orthorhombic aluminium tantalate (AlTaO4) (Cmmm) was studied in DFT-HSE06, where its calculated energy band gap equals 3.6 eV.
LiNbO3-type zinc metagermanate was studied in DFT (LDA) (remark: doubtful: it includes the strain energy of another functional's geometry), where its formation energy per atom equals -1.9 eV atom⁻¹.
Within DFT-r2SCAN, MgZn3S2Se2 (R3m) (-0.5% uniaxial strain along [0001]) is found to have a V/N of 22 Å^3/atom.
Within DFT-PBEsol, tetragonal LaCu2SnGe (I4mm) is found to have a formation energy per atom of -0.5 eV atom⁻¹.
Within DFT-r2SCAN, orthorhombic Ba2Ag3Ga (Pmm2) is found to have a formation energy per atom of -0.3 eV atom⁻¹.
Within PET-MAD-S 1.6 (machine-learned potential), In5GaAs6 (C222) is found to have a bulk modulus K of 56 GPa.
Within DFT-HSE06, orthorhombic disilver trioxide (Ag2O3) (Fdd2) (-3% biaxial strain in the (100) plane, other dimensions held) (remark: without LO-TO splitting) is found to have a highest-frequency Γ mode without LO–TO splitting of 641 cm^-1.
orthorhombic MgZn2Te3 (Cmc21) was studied in DFT-HSE06, where its V/N equals 31 Å^3/atom.
hexagonal TiGaB (P-6m2) (-1% biaxial strain in the (0001) plane) was studied in DFT-HSE06, where its electronic density of states near the Fermi level (within about 0.2 eV) equals 0.102 states/eV per atom, its energy difference ΔE with respect to the unstrained lattice equals 3.601 meV/atom and its avg. in-plane stress (+ = tension) equals -4.879 GPa.
Within PET-OMat-S (machine-learned potential), tetragonal ordered Cs0.5Rb0.5HCl2 (I422) is found to have an elastic stiffness constant C44 of 4.58 GPa, a Poisson's ratio (Hill) of 0.295, an aggregate compressional wave velocity V_P of 2.659 km s⁻¹, a shear sound speed (polycrystalline) of 1.433 km s⁻¹ and a θ_D from elastic constants of 153.3 K.
Within HSEsol, ZrSc2Al9 (P-3m1) is found to have an electronic density of states near the Fermi level (within about 0.4 eV) of 0.271 states/eV per atom.
Within DFT-r2SCAN, tetragonal NbIn2 (P4/mmm) is found to have a ρ_ph(300 K) in the ab plane of 14.01 uOhm cm, a c-axis electron-phonon resistivity at room temperature of 88.15 uOhm cm, an electron-phonon coupling constant λ of 0.276 and an electron MFP at room temperature of 10.35 nm.
Rb2YBiS4 (P2/m) (at 4 GPa) was studied in DFT-r2SCAN, where its V/N equals 26 Å^3/atom.
rhombohedral potassium hexafluoroiodate (KIF6) (R-3) was studied in DFT-r2SCAN, where its average electron effective mass equals 2.60 m_0.
Experimentally, unstrained GaS (beta polytype, hexagonal, P63/mmc) has a band gap of 2.53 eV (300 K, photomodulated reflectance). Within evGW0@r2SCAN, beta-GaS (P63/mmc) (+1.2% shear strain between [1-100] and [0001]) is found to have a calculated energy band gap of 2.9 eV.
Within BEEF-vdW, monoclinic SnGeSi (C2/m) (-2.4% biaxial strain in the (100) plane, other dimensions held) is found to have an electronic density of states near the Fermi level (within about 0.2 eV) of 0.032 states/eV per atom, an energy difference ΔE with respect to the unstrained lattice of 14.07 meV/atom and an avg. in-plane stress (+ = tension) of -3.646 GPa.
GeSiN2O (Cm) (+1.5% biaxial strain in the (001) plane, other dimensions held) was studied in PBE0, where its calculated lowest direct band-gap energy E_dir equals 5.945 eV.
trigonal ordered Ba0.5Sr0.5ZnGe (P-3m1) was studied in MACE-MPA-0 (machine-learned potential), where its bulk modulus K equals 44 GPa.
Within r2SCAN+rVV10, trigonal hafnium ditelluride (HfTe2) (P-3m1) (at 1 GPa) is found to have a V/N of 30 Å^3/atom.
Experimentally, unstrained TaS2 (P63/mmc) has a volume of 19.18 Å³/atom (diffraction). Within rev-vdW-DF2, 2H-tantalum(IV) sulfide (+3% uniaxial strain along [11-20]) is found to have a V/N of 19 Å^3/atom.
Within DFT-r2SCAN, orthorhombic YHfNO2 (I212121) (remark: doubtful: two programs disagree under PBEsol) is found to have a formation energy per atom of -3.1 eV atom⁻¹.
orthorhombic SrSbO2Cl (Cmcm) was studied in GAM, where its static dielectric constant κ equals 14.
rhombohedral Li5HF4 (R-3m) (+3% biaxial strain in the (0001) plane, other dimensions held) was studied in DFT-r2SCAN, where its wavenumber of the lowest-lying optical phonon at the Brillouin zone centre (negative if imaginary) equals 106.2 cm^-1, its relative permittivity ε_r (electronic contribution, averaged over directions) equals 2.217, its static refractive index n(0) averaged over directions equals 1.489 and its birefringence (n_e − n_o) equals -0.043.
trigonal Ga2AlPAs2 (P3m1) (-0.75% biaxial strain in the (0001) plane) was studied in OFR2, where its energy difference ΔE with respect to the unstrained lattice equals 1.943 meV/atom and its avg. in-plane stress (+ = tension) equals -1.502 GPa.
rhombohedral HfTeF2 (R3m) was studied in PET-MAD-S 1.6 (machine-learned potential), where its wavenumber of the lowest-lying optical phonon at the Brillouin zone centre (negative if imaginary) equals 117.8 cm^-1.
Within DFT-r2SCAN, monoclinic HgPtCl6 (C2/m) (-3% uniaxial strain along [001]) is found to have a calculated energy band gap of 1.5 eV.
Within PET-OMat-S (machine-learned potential), hexagonal Sc3Pb (P63/mmc) is found to have a wavenumber of the lowest-lying optical phonon at the Brillouin zone centre (negative if imaginary) of 74.14 cm^-1.
tetragonal Sr2Au (I4/mmm) was studied in DFT-PBEsol, where its wavenumber of the lowest-lying optical phonon at the Brillouin zone centre (negative if imaginary) equals 67.80 cm^-1, its ρ_ph(300 K) in the ab plane equals 18.13 uOhm cm, its c-axis electron-phonon resistivity at room temperature equals 16.62 uOhm cm, its electron-phonon coupling constant λ equals 0.275 and its electron MFP at room temperature equals 9.558 nm.
Within SevenNet-0 (machine-learned potential), trigonal Ba2ZnF6 (P-3m1) (+1.5% uniaxial strain along [0001], other dimensions held) is found to have an energy difference ΔE with respect to the unstrained lattice of 1.108 meV/atom and a σ_uniaxial (tensile > 0) of 1.518 GPa.
Within r2SCAN+D3(BJ)-ATM, tetragonal ZrMo3C4 (I4/mmm) is found to have a formation energy per atom of -0.2 eV atom⁻¹.
orthorhombic ordered TaSi0.5Ge0.5 (Cmmm) was studied in PET-OMat-S (machine-learned potential), where its Hill-averaged shear modulus G_H equals 72.56 GPa, its Young's modulus (Voigt–Reuss–Hill average) equals 189.1 GPa, its Poisson's ratio (Hill) equals 0.303, its aggregate compressional wave velocity V_P equals 4.695 km s⁻¹, its shear sound speed (polycrystalline) equals 2.495 km s⁻¹ and its θ_D from elastic constants equals 326.2 K.
Within DFT (LDA), trigonal Cs2PdF6 (P-3m1) is found to have a relative permittivity ε_r (electronic contribution, averaged over directions) of 2.662, a static refractive index n(0) averaged over directions of 1.632 and a birefringence (n_e − n_o) of -0.036.